Calculated properties

| compound | space group | system | theory | remark | result | lab value |
|---|---|---|---|---|---|---|
| AlGaN2 | P4/mmm | - | PET-OMat-S (machine-learned potential) | - | E_form -0.63 eV atom⁻¹ | - |
| Hf2Ag | I4/mmm | +3% biaxial strain in the (001) plane | GGA-PBEsol | doubtful: differences from other cells or methods may come from unequal k-meshes, smearings or other settings | lowest zone-centre optic mode frequency (negative when imaginary) 108.5 cm^-1 | - |
| KLaMg2O4 | P4/mmm | - | GGA-PBEsol | - | average electron effective mass 0.33 m₀ | - |
| SnGe | P6_3mc | - | r²SCAN | - | mean atomic volume 28.7 Å^3/atom | - |
| GeSi9 | I-4 | - | GGA-PBE | - | calculated bandgap energy 0.57 eV | - |
| h-BN | P6_3/mmc | -0.8% uniaxial strain parallel to [1-100] | rVV10 | - | strain energy 1.533 meV atom⁻¹; σ_uniaxial (tensile > 0) -6.641 GPa | - |
| Al2PAs | Pm | - | GGA-PBEsol | - | E_form -0.50 eV atom⁻¹ | - |
| TiPt2NiSi4 | Pm | - | GGA-PBE | - | E_form -0.55 eV atom⁻¹ | - |
| MgSn4O5 | R3m | - | GGA-PBE | - | E_form -1.23 eV atom⁻¹ | - |
| YLuO3 | P-3m1 | - | GGA-PBEsol | - | mean atomic volume 12.7 Å^3/atom | - |
| Ga4Al2As5Sb | Pm | - | GGA-PBEsol | doubtful: the gap is so narrow that the bands may be inverted | harmonic average of the effective mass of holes over crystal directions 0.093 m₀ | - |
| In2PSb | R3m | - | revPBE+D3(BJ) | without LO-TO splitting | top zone-centre optical mode 299 cm^-1 | - |
| AlSb | P4/mmm | - | PET-OMat-S (machine-learned potential) | - | mean atomic volume 25.9 Å^3/atom | AlSb (F-43m): volume 28.86 Å³/atom (diffraction) |
| AlAg3 | Pm-3m | - | GGA-PBEsol | doubtful: it includes the strain energy of another functional's geometry | E_form -0.07 eV atom⁻¹ | - |
| CsCl-type TmCd | Pm-3m | - | GGA-PBEsol | - | D(E) averaged from about 0.2 eV below to about 0.2 eV above E_F 4.133 states/eV per atom; mean Fermi velocity ⟨v_F⟩ 0.894 10⁵ m/s; spin polarisation in the vicinity of the Fermi level -85.10 %; largest atomic spin magnetic moment 1.294 μ_B | - |
| eta-Fe5Si3 | - | +2% (0001) biaxial strain | RPBE | - | magnetic moment per atom 1.07 μB per atom | unstrained Fe5Si3 (D8_8 (Mn5Si3 type), P63/mcm): saturation moment per atom 0.606 μB (0 K) |
| GaAs | R-3m | with the lattice vectors of GaP | r²SCAN | - | calculated bandgap energy 0.40 eV | unstrained GaAs (phase not stated): band gap 1.43 eV (E0 gap) |
| Mn6AuGaC2 | P4/mmm | +0.5% (100) biaxial strain | optB88-vdW | - | magnetic moment per atom 1.42 μB per atom | - |
| CdGeAs2 | Aem2 | - | r²SCAN | doubtful: it includes the strain energy of another functional's geometry | ΔE relative to the I-42d configuration 35.21 meV atom⁻¹ | - |
| InScAl2N4 | P3m1 | P = 3 GPa | GGA-PBE | - | ε_s 11.1 | - |
| ZrC | P6_3mc | - | GGA-PBEsol | without LO-TO splitting | top zone-centre optical mode 656 cm^-1 | - |
| KNdTe2 | R-3m | - | MACE-MPA-0 (machine-learned potential) | - | E_form -1.45 eV atom⁻¹ | - |
| Sr2SbVO6 | P4/mmm | - | GGA-PBEsol | - | D(E) averaged from about 0.2 eV below to about 0.2 eV above E_F 0.242 states/eV per atom; spin polarisation in the vicinity of the Fermi level 69.81 %; largest atomic spin magnetic moment 1.398 μ_B | - |
| TiGeSi4N8 | I-4 | - | GGA-PBE | - | mean atomic volume 10.6 Å^3/atom | - |